Simulation summary

Co2B (space group I4/mcm, No. 140), spins alternating (001) planes | GGA-PBEsol | density of states within about 0.4 eV of the Fermi level 1.444 states/eV per atom | largest spin moment on one atom 0.353 μB | energy relative to the ferromagnetic start 51.54 meV per Co atom [measured: Co2B (tetragonal I4/mcm): ordered moment 0.76 μB (for Co, magnetization)]
brownmillerite Ba2In2O5 | HLE17 | calculated smallest direct gap 1.870 eV [measured: optical gap 2.94 eV (at an unstated temperature, by diffuse reflectance spectroscopy, on a polycrystal)]
PtMn (space group P4/mmm), +1% biaxial strain in the (100) plane | r2SCAN meta-GGA (remark: doubtful: the run may have ended in a false, metastable or unconverged electronic or spin state) | density of states within about 0.4 eV of the Fermi level 0.343 states/eV per atom
GaB2As2Sb (space group Imm2, No. 44), +1% biaxial strain in the (100) plane, other dimensions held | mTASK | density of states within about 0.2 eV of the Fermi level 0.043 states/eV per atom
ZnSnF6 (space group R-3) | HSE06 hybrid DFT | calculated band gap 6.13 eV
SbCl5 (space group P63/mmc, No. 194), at 1 GPa | HSE06+D3 | calculated smallest direct gap 2.975 eV
TiZnGa2 (space group P4/mmm, No. 123) | HSE03 | bulk modulus 112 GPa
Li2PbSnS2Se2 (space group P2, No. 3), +0.75% biaxial strain in the (001) plane | HSE06 hybrid DFT | calculated band gap 2.65 eV